DFT results

Crystal	Space group	observed	Method	Computed band gap [eV]
ordered In₀.₅Ga₀.₅N	R3m	In0.5Ga0.5N (alloy, wurtzite, P63mc): band gap = 1.75 eV (film, 295 K, optical absorption)	HSE06@PBE	1.2